1H-CaAlSi by r²SCAN => wavenumber shift per unit pressure of the highest-lying mode 7.3 cm-1/GPa, γ_i of the highest-frequency mode 0.88, minimum Grüneisen coefficient of vibrational modes with wavenumbers of at least 50 cm-1 0.88, incompressibility 55 GPa
Ba2La2ZnW2O12 (space group #148) by r²SCAN => wavenumber shift per unit pressure of the highest-lying mode 4.2 cm-1/GPa, γ_i of the highest-frequency mode 0.57, minimum Grüneisen coefficient of vibrational modes with wavenumbers of at least 50 cm-1 -0.07, incompressibility 112 GPa
molybdenum monophosphide (space group #187) by r²SCAN => wavenumber shift per unit pressure of the highest-lying mode 2.5 cm-1/GPa, γ_i of the highest-frequency mode 1.36, minimum Grüneisen coefficient of vibrational modes with wavenumbers of at least 50 cm-1 1.36, incompressibility 226 GPa [measured: bulk modulus = 213 GPa (WC-type hexagonal, powder, 300 K, high-pressure synchrotron XRD)]
BaCa2(CO3)2F2 (space group Cmcm) by r²SCAN => wavenumber shift per unit pressure of the highest-lying mode 5.0 cm-1/GPa, γ_i of the highest-frequency mode 0.20, minimum Grüneisen coefficient of vibrational modes with wavenumbers of at least 50 cm-1 -0.06, incompressibility 64 GPa